Task: estimate the r2SCAN+rVV10 result for YSI (space group No. 59).
Answer: magnetic moment 0.00 μB/atom

Task: estimate the r2SCAN+rVV10 result for ordered In0.25Ga0.5Al0.25Sb (space group No. 31).
Answer: density 5.30 g/cm³, energy above competing phases 24 meV/atom and cohesive energy 3.14 eV/atom

Task: estimate the r2SCAN result for BiWAsO6 (space group Pc).
Answer: formation energy -1.78 eV/atom

Q: What does r2SCAN give for Cd4Zr3Sc (space group No. 229)?
A: The volume is 21.6 Å³/atom.

Q: What does PBEsol give for BaAlO(BO3) (space group P3)?
A: The least principal strain coefficient in a field along the polar axis is -6.3 pC/N, the largest coupling of a shear thickness vibration is 27.7 %, the largest transverse coefficient e31,f of a clamped film is 1.01 C/m² and the largest harvesting figure e31,f²/ε is 7.0 GPa.

Q: What does r2SCAN+rVV10, for the best-conducting or the mean polarisation give for YCCl (space group No. 12) (wavelength: 633, thickness: 10)?
A: The energy of the lowest plasmon for the best-conducting or the mean polarisation is 2.55 eV.

Task: estimate the G0W0 with spin-orbit coupling result for Pb2RuH6 (space group No. 225).
Answer: theoretical band gap 1.98 eV

Task: estimate the r2SCAN result for Al7ScMg5Si5N18 (space group No. 1).
Answer: largest longitudinal piezoelectric stress coefficient 1.82 C/m², largest longitudinal piezoelectric strain coefficient 7.6 pC/N, largest longitudinal piezoelectric voltage coefficient 67.2 mV m/N, largest piezoelectric shear coefficient 9.3 pC/N, hydrostatic piezoelectric coefficient 1.6 pC/N and largest coupling of a longitudinal thickness vibration 9.7 %

Q: What does r2SCAN give for BeNi2H (space group No. 119)?
A: The formation energy is -0.20 eV/atom.

Task: estimate the r2SCAN result for CuNi4O5 (space group I4/m).
Answer: volume 9.1 Å³/atom

Q: What does r2SCAN's bands fitted to HSE06's (with spin-orbit coupling) give for Cs2CaH4 (space group I4/mmm) (temperature: 600, bands: hse06, doping: 20)?
A: The band gap of the bands used, in HSE06 with spin-orbit coupling, negative for an overlap is 4.07 eV.

Task: estimate the HSE06 result for spinel-type Al2HgSe4.
Answer: volume 22.9 Å³/atom
Measurements on Al2HgSe4 (I-4) find a volume of 24.99 Å³/atom (diffraction).